Task: estimate the DFT-HSE06 result for ferrous metasilicate (No. 61).
Answer: calculated band gap 3.3 eV

Task: estimate the r2SCANh result for pyrite-type nickel disulfide (No. 205).
Answer: calculated band gap 1.9 eV
In the lab, it shows a band gap of 0.3 eV (cubic pyrite, 300 K, optical studies).

Task: estimate the revPBE result for As2O5 (P212121).
Answer: calculated band gap 1.3 eV

Task: estimate the PBE0 result for beta-KBiSe$_2$ (structure relaxed with r2SCAN+rVV10).
Answer: calculated band gap 2.4 eV
Experimentally, it has an optical gap of 1.09 eV (at room temperature, by diffuse reflectance, on a powder).